Calculated properties

B1 KF, under 15 GPa pressure
functional: LDA (VWN)
computed band gap E$_{g}$: 7.3 eV
measured: KF (rocksalt, Fm-3m) at ambient pressure: band gap = 10.9 eV (80 K, direct, Γ15(3/2)-Γ1 interband threshold, optical absorption)

zinc-blende GaAs (space group F-43m), -0.5% uniaxial strain along [110]
functional: PBE
mean atomic volume: 24 A^3/atom
measured: unstrained GaAs (F-43m): volume = 22.59 Å³/atom (diffraction)

Ti$_{2}$Ag (space group I4/mmm, No. 139), +3% (001) biaxial strain, out-of-plane dimension fixed
functional: PBEsol
basal-plane resistivity due to electron-phonon scattering at room temperature: 28.27 μΩ-cm
phonon resistivity ρ$_{ph}$ parallel to c at room temperature: 18.22 μΩ-cm
electron-phonon mass enhancement parameter λ: 0.284
electronic mean free path at room temperature: 7.058 nm

Pb2MgWO6 (space group Fm-3m)
functional: vdW-DF2
electron effective mass: 1.06 m_e